r²SCAN gives Au3Cu2Sn [R32] a density ρ of 12.71 g/cm3, an average nearest-neighbor distance of 2.628 Å, a unit-cell edge length a of 6.352 Å, a c-axis lattice parameter of 9.388 Å and a ⟨dNN⟩ (Cu site, 6-fold coordination) of 2.621 Å.
r²SCAN gives Cs2NaTaTeSe3 [Cm] a density ρ of 4.596 g/cm3, an average nearest-neighbor distance of 2.802 Å, a unit-cell edge length a of 7.596 Å, a cell length b of 12.97 Å, a c-axis lattice parameter of 6.981 Å and a lattice parameter β (conventional cell) of 118.8 deg.
r²SCAN predicts that WNi3 [R-3m] has a density ρ of 12.69 g/cm3, an average nearest-neighbor distance of 2.553 Å and an average distance d_avg from W to the 12 nearest atoms of 2.554 Å.
r²SCAN gives YCu3Ga2 [Cmmm] a density ρ of 7.504 g/cm3, an average nearest-neighbor distance of 2.581 Å, a unit-cell edge length a of 5.193 Å, a cell length b of 8.727 Å, a c-axis lattice parameter of 4.091 Å and a ⟨dNN⟩ (Ga site, 8-fold coordination) of 2.555 Å.
r²SCAN gives Mn7Ir [I4/mmm] (remark: doubtful) a density ρ of 8.362 g/cm3, an average nearest-neighbor distance of 2.682 Å, a unit-cell edge length a of 3.962 Å, a c-axis lattice parameter of 14.59 Å and a mean first-shell distance at the Mn site of 2.830 Å.
r²SCAN gives CaNi2LiZn2 [P-3m1] a density ρ of 5.023 g/cm3, an average nearest-neighbor distance of 2.559 Å, a unit-cell edge length a of 4.131 Å, a c-axis lattice parameter of 6.604 Å and a ⟨dNN⟩ (Li site, 12-fold coordination) of 2.677 Å.
HSE predicts that NaAlSn2O6 [R3] has a density ρ of 5.722 g/cm3, an average nearest-neighbor distance of 1.975 Å, a unit-cell edge length a of 5.227 Å, a c-axis lattice parameter of 14.11 Å and an average distance d_avg from Sn to the 6 nearest atoms of 2.075 Å.
r²SCAN gives LaCuS2 [Pmma] a density ρ of 4.454 g/cm3, an average nearest-neighbor distance of 2.532 Å, a unit-cell edge length a of 5.844 Å, a cell length b of 5.806 Å, a c-axis lattice parameter of 5.858 Å and a ⟨dNN⟩ (Cu site, 2-fold coordination) of 2.152 Å. Experimentally, LaCuS2 (monoclinic, P21/c) has a density of 5.3 g/cm³ (single crystal, X-ray density).
r²SCAN predicts that Pb2LaS3 [P-3m1] has a density ρ of 6.519 g/cm3, an average nearest-neighbor distance of 2.947 Å, a unit-cell edge length a of 4.404 Å, a c-axis lattice parameter of 9.851 Å and a ⟨dNN⟩ (Pb site, 6-fold coordination) of 3.077 Å.
r²SCAN gives RbPbH2 [C2] a density ρ of 4.044 g/cm3, an average nearest-neighbor distance of 2.137 Å, a unit-cell edge length a of 12.72 Å, a cell length b of 5.528 Å, a c-axis lattice parameter of 8.946 Å and a lattice parameter β (conventional cell) of 129.7 deg.
r²SCAN predicts that Ti5Nb [P-62m] has a density ρ of 5.252 g/cm3, an average nearest-neighbor distance of 2.899 Å, a unit-cell edge length a of 5.075 Å, a c-axis lattice parameter of 4.710 Å and a ⟨dNN⟩ (Nb site, 12-fold coordination) of 2.915 Å.
r²SCAN gives Mo3W3Pt2 [C2] a density ρ of 16.32 g/cm3, an average nearest-neighbor distance of 2.676 Å, a unit-cell edge length a of 5.382 Å, a cell length b of 8.380 Å, a c-axis lattice parameter of 5.600 Å and a lattice parameter β (conventional cell) of 97.67 deg.
r²SCAN predicts that Ti2VMoSi4 [Pmm2] has a density ρ of 5.152 g/cm3, an average nearest-neighbor distance of 2.567 Å, a unit-cell edge length a of 2.937 Å, a cell length b of 7.989 Å, a c-axis lattice parameter of 4.877 Å and a ⟨dNN⟩ (V site, 12-fold coordination) of 2.707 Å.
r²SCAN gives Ti3Se [R-3c] a density ρ of 4.947 g/cm3, an average nearest-neighbor distance of 2.435 Å, a unit-cell edge length a of 5.701 Å, a c-axis lattice parameter of 15.92 Å and a ⟨dNN⟩ (Se site, 6-fold coordination) of 2.435 Å.
r²SCAN gives Hf2PtPd [Amm2] a density ρ of 14.72 g/cm3, an average nearest-neighbor distance of 2.757 Å, a unit-cell edge length a of 4.301 Å, a cell length b of 3.349 Å, a c-axis lattice parameter of 10.31 Å and a ⟨dNN⟩ (Hf site, 7-fold coordination) of 2.815 Å.
r²SCAN predicts that La3YIn4O12 [Pm] has a density ρ of 6.963 g/cm3, an average nearest-neighbor distance of 2.198 Å, a unit-cell edge length a of 5.670 Å, a cell length b of 8.217 Å, a c-axis lattice parameter of 5.923 Å and a lattice parameter β (conventional cell) of 90.06 deg.
r²SCAN predicts that CuCdZn5Se7 [R3m] has a density ρ of 5.413 g/cm3, an average nearest-neighbor distance of 2.451 Å, a unit-cell edge length a of 4.012 Å, a c-axis lattice parameter of 69.70 Å and a ⟨dNN⟩ (Cu site, 4-fold coordination) of 2.412 Å.
r²SCAN predicts that BaNiSn3 [I4mm] has a density ρ of 7.156 g/cm3, an average nearest-neighbor distance of 2.767 Å, a unit-cell edge length a of 4.830 Å, a c-axis lattice parameter of 10.98 Å and a ⟨dNN⟩ (Ba site, 17-fold coordination) of 3.669 Å. In the lab, it shows a = 4.82 Å (single crystal, single-crystal X-ray diffraction).
GGA-PBEsol gives Zn2Sn2BiP2As [C2] a density ρ of 5.821 g/cm3, an average nearest-neighbor distance of 2.467 Å, a unit-cell edge length a of 13.24 Å, a cell length b of 5.822 Å, a c-axis lattice parameter of 5.894 Å and a lattice parameter β (conventional cell) of 116.3 deg.
r²SCAN gives Al2O3 [C2/m] a density ρ of 3.742 g/cm3, an average nearest-neighbor distance of 1.802 Å, a unit-cell edge length a of 13.73 Å, a cell length b of 2.895 Å, a c-axis lattice parameter of 7.155 Å and a lattice parameter β (conventional cell) of 107.4 deg. In experiments on Al2O3 (sapphire, R-3c), the density is 3.98 g/cm³ (293 K).
r²SCAN gives ordered Hg0.5Zn0.5SnTe2 [C2/m] a density ρ of 7.323 g/cm3, an average nearest-neighbor distance of 2.974 Å, a unit-cell edge length a of 14.28 Å, a cell length b of 4.306 Å, a c-axis lattice parameter of 7.617 Å and a lattice parameter β (conventional cell) of 100.9 deg.
GGA-PBEsol gives Sr2CoCu [R3m] a density ρ of 4.382 g/cm3, an average nearest-neighbor distance of 2.718 Å, a unit-cell edge length a of 4.089 Å, a c-axis lattice parameter of 23.38 Å and a ⟨dNN⟩ (Co site, 3-fold coordination) of 2.361 Å.
r²SCAN gives HfNbSi [Ima2] a density ρ of 9.577 g/cm3, an average nearest-neighbor distance of 2.662 Å, a unit-cell edge length a of 5.156 Å, a cell length b of 6.359 Å, a c-axis lattice parameter of 6.335 Å and a ⟨dNN⟩ (Nb site, 4-fold coordination) of 2.699 Å.
r²SCAN gives B4NPAs2 [Pm] a density ρ of 4.456 g/cm3, an average nearest-neighbor distance of 1.815 Å, a unit-cell edge length a of 5.181 Å, a cell length b of 3.144 Å, a c-axis lattice parameter of 5.446 Å and a lattice parameter β (conventional cell) of 90.19 deg.